compound & symmetry & case & method & remark & result & experimental value \\
\hline
ZrGeTe(100) surface & No. 129 & 5.8 Å thick & r2SCAN & - & calculated energy band gap 0.00 eV & bulk ZrGeTe (tetragonal ZrSiS-type (PbFCl-type), P4/nmm): band gap = 0 eV (metallic, no gap) \\
SnPS$_{3}$ & No. 148 & - & PBE0@PBE & - & calculated minimum direct band gap 2.994 eV & - \\
gallium vanadium selenide GaVSe$_{4}$ & No. 82 & point defect Cd$_{Ga}$, x_Cd = 12.5% & PBEsol & - & a-axis length 5.442 Å; c-axis lattice parameter 10.19 Å; average distance from the impurity site to the 4 nearest atoms 2.624 Å; relative variation of the volume per atom 0.214 % & - \\
potassium tantalum niobium oxide K$_{2}$TaNbO$_{6}$ & No. 107 & - & SevenNet-l3i5 (machine-learned potential) & - & heat of formation -2.55 eV atom⁻¹ & - \\
L10 CuNi & - & - & PBE & doubtful & density of states within about 0.4 eV of the Fermi energy 1.167 states/eV per atom & - \\
titanium palladium silicide TiPdSi$_{2}$ & No. 26 & - & PBE & - & density of states within about 0.2 eV of the Fermi energy 0.428 states/eV per atom & - \\
Ge$_{5}$SiP$_{6}$ & No. 8 & - & PET-OMat-S+D3(BJ) (machine-learned potential) & - & bulk elastic modulus 46 GPa & - \\
ordered Sn$_{0.2}$Si$_{0.8}$C & No. 8 & - & PET-OMAD-S (machine-learned potential) & - & heat of formation -0.01 eV atom⁻¹ & - \\
L10 TiGa(110) surface & - & 9.8 Å thick & revPBE & doubtful: it includes the strain energy of another functional's geometry & E$_{surf}$ 1.28 J/m^2 & - \\
GaAl5As6 & C2/m & (100) surface, 13.4 Å film & PBE & - & vacuum work function 4.71 eV & - \\
ordered KBr$_{0.5}$I$_{0.5}$ & No. 123 & - & PBE+rVV10L & - & calculated energy band gap 3.03 eV & - \\
ordered Sn$_{0.5}$Ge$_{0.5}$O$_{2}$(110) surface & No. 109 & 9.2 Å thick & PBE & - & calculated energy band gap 1.62 eV & - \\
Sn$_{3}$S$_{2}$Te$_{4}$ & - & two-dimensional structure & PBE+D3 & doubtful: it includes the strain energy of another functional's geometry & heat of formation -0.09 eV atom⁻¹ & - \\
hafnium tin sulfide Hf$_{2}$SnS$_{6}$ & No. 12 & two-dimensional structure, 2-layer stack & r2SCAN & - & calculated minimum direct band gap 1.865 eV & - \\
In$_{4}$GaAs$_{2}$Sb$_{3}$ & No. 160 & - & r2SCAN & - & calculated energy band gap 0.00 eV & - \\
Ti$_{3}$CN$_{2}$ & No. 164 & point defect Hf$_{Ti}$ (next to 3 C and 3 N), 1 in every 12 substituted & LDA & doubtful: it includes the strain energy of another functional's geometry & energy of substitution 0.32 eV & - \\
ytterbium silicide YbSi & No. 63 & - & PBEsol & - & density of states within about 0.4 eV of the Fermi energy 0.400 states/eV per atom & - \\
intermetallic IrCuAl$_{4}$ & No. 166 & neutral point defect V$_{Cu}$, 24 atoms per supercell & PBE & - & density of states within about 0.4 eV of the Fermi energy 0.374 states/eV per atom & - \\
intermetallic CoCuAl$_{2}$(110) surface & No. 123 & 10.2 Å thick & LDA & - & calculated energy band gap 0.00 eV & - \\
indium gallium aluminum arsenide In$_{2}$GaAlAs$_{4}$ & No. 25 & - & PET-OMat-S (machine-learned potential) & - & heat of formation -0.30 eV atom⁻¹ & - \\
TiZrNTe$_{2}$ & No. 160 & two-dimensional structure, 2-layer stack & LDA & - & calculated energy band gap 0.00 eV & - \\
SnPbSeTe & No. 119 & - & LDA & - & crystal density 7.649 g/cm^3; mean nearest-neighbor separation 3.032 Å; a-axis length 6.142 Å; c-axis lattice parameter 12.26 Å; average nearest-neighbor distance around Pb (CN = 6) 3.084 Å; average nearest-neighbor distance around Sn (CN = 6) 3.054 Å & - \\
Ge$_{13}$Si & No. 160 & neutral point defect V$_{Ge}$ (site 4 of 13), 42-atom simulation cell, Ge-rich chemical potentials & PET-OMat-S (machine-learned potential) & - & formation energy E$_{f}$ 2.44 eV & - \\
B1 LiCl(110) surface & - & 3.6 Å thick & PBE+D3(BJ) & doubtful: it includes the strain energy of another functional's geometry & E$_{surf}$ 0.41 J/m^2 & - \\
As & Cmce & sheet, 1 layer & rev-vdW-DF2 & - & cleavage energy E$_{cl}$ 0.51 J/m^2 & - \\
cuprite-type Ag$_{2}$O(111) surface & - & 10.9 Å thick & PBE+D3(BJ) & - & ionization potential 5.02 eV & - \\
alpha-CuInSe$_{2}$ & - & point defect Zn$_{In}$, 1 in every 8 substituted & PBEsol & - & energy of substitution 0.02 eV & - \\
Hf1 Se2 Sn1 Te2 & - & 2D form & PBE & - & density of states within about 0.4 eV of the Fermi energy 0.289 states/eV per atom & - \\
lanthanum gallium oxide LaGaO$_{3}$ & No. 140 & - & MACE-MPA-0 (machine-learned potential) & - & heat of formation -2.83 eV atom⁻¹ & - \\
intermetallic Mo$_{3}$Ag & No. 10 & neutral point defect Ag$_{Mo}$ (14-fold site), 24 atoms per supercell & r2SCAN & - & density of states within about 0.4 eV of the Fermi energy 0.707 states/eV per atom & - \\
Janus SnSSe & P3m1 & sheet, 1 layer & HSEsol & doubtful & ionization potential 6.86 eV & - \\
Ti$_{6}$GaBSb & No. 174 & neutral point defect V$_{Ti}$ (14-fold site), 27-atom cell, chemical potentials of the pure elements & PET-MAD-S 1.6 (machine-learned potential) & - & formation energy E$_{f}$ 3.32 eV & - \\